Calculated properties

crystal  symmetry  system  functional  volume [Å³/atom]  measured
Ho4ScO5Br5  #130  -  r2SCAN+rVV10  21.0  -
Eu(OH)Cl  #156  -  r2SCAN+rVV10  17.3  -
Hf4TaNb3O18  #1  no spin  r2SCAN+rVV10  10.2  -
Ca2CuZn  #38  -  r2SCAN  25.0  -
MgIrB  P6222  -  r2SCAN  12.6  -
Li5Cu2Al  #115  no spin  PBE  15.5  -
LiNiAlO3  P3112  -  r2SCAN+U  8.3  -
t-HfO2  -  -  PBEsol  10.9  HfO2 (P21/c): volume 11.53 Å³/atom (diffraction)
TlLuOS  #186  -  r2SCAN+rVV10  20.4  -
4H-BaMnO3  P63/mmc  -  r2SCAN+U  12.7  BaMnO3 (R-3m): volume 12.93 Å³/atom (diffraction)
Li2MnO2  #5  -  r2SCAN+rVV10  9.9  Li2MnO2 (P-3m1): volume 9.38 Å³/atom (diffraction)
RuBe2  #129  -  r2SCAN  9.6  -